Computed values

Ca₂RuCoSn₄ (Amm2) was studied in HSE, where its E_f equals -0.33 eV per atom. Within GGA-PBEsol, ordered TiIn₀.₈Al₀.₂ (P4/mmm) is found to have an E_f of -0.26 eV per atom. Within r²SCAN, Fe₅Pt₄Co (Pmmm) (remark: doubtful: it includes the strain energy of another functional's geometry) is found to have an E_f of -0.24 eV per atom. As measured, Cu2GeS3 (Cc) has a formation enthalpy of -214 kJ/mol (by electromotive force measurements). Cu2GeS3 (Cm) (Cm order) was studied in DFT-LDA, where its E_f equals -0.40 eV per atom. Within HSE, CuGe₂ (C2/m) (remark: doubtful: it includes the strain energy of another functional's geometry) is found to have an E_f of 0.26 eV per atom. Sn3Mn3Se2Te4 (P3m1) was studied in vdW-DF (remark: doubtful: it includes the strain energy of another functional's geometry), where its E_f equals -0.15 eV per atom. Within r²SCAN, Pb3Zn2S2Te3 (Imm2) is found to have an E_f of -0.41 eV per atom. IrNiCuAl (Pmmm) was studied in RPA@r²SCAN, where its E_f equals -0.36 eV per atom. Within r²SCAN, Mn₃FePb₂F₁₂ (C2) is found to have an E_f of -2.67 eV per atom. Within PET-OMat-S (machine-learned potential), PbGe₄SiN₈ (I4̄) is found to have an E_f of 0.06 eV per atom. Within GGA-PBEsol, TiNbRh6In4 (Cmmm) is found to have an E_f of -0.49 eV per atom. Within MACE-MPA-0 (machine-learned potential), Mg₃Y₃RhCuZn (P6̄2c) is found to have an E_f of -0.40 eV per atom. Within optB88-vdW, MoPt2Al4 (R-3m) (remark: doubtful: it includes the strain energy of another functional's geometry) is found to have an E_f of -0.73 eV per atom. Within r²SCAN, Ta₃PdAu₂ (P4/mmm) is found to have an E_f of -0.12 eV per atom. FeN₃O₃Br (P6₃mc) was studied in r²SCAN+D3(BJ), where its E_f equals -0.27 eV per atom. ZrVPd2Si4 (Pmmm) was studied in GGA-PBEsol, where its E_f equals -0.56 eV per atom. Nb₂Mo₅ (C2/m) was studied in GGA-PBEsol, where its E_f equals -0.09 eV per atom. Within SevenNet-l3i5 (machine-learned potential), Zn₄SSeTe₂ (P4̄m2) is found to have an E_f of -0.58 eV per atom. Within RPA@r²SCAN, Mn5Ru (Amm2) is found to have an E_f of 0.03 eV per atom. Within MS1, UPt₄Au (F4̄3m) is found to have an E_f of -0.54 eV per atom. Within GGA-PBEsol, Ba₂NiPtO₆ (P3m1) is found to have an E_f of -1.72 eV per atom. Pd₂AuBi₄ (R3̄m) was studied in DFT-LDA (remark: doubtful: it includes the strain energy of another functional's geometry), where its E_f equals -0.20 eV per atom. Within r²SCAN, CuAsTe₃ (Cmc2₁) is found to have an E_f of 0.01 eV per atom. TiOBr (Pmmn) was studied in DFT-LDA (remark: doubtful: it includes the strain energy of another functional's geometry), where its E_f equals -2.53 eV per atom.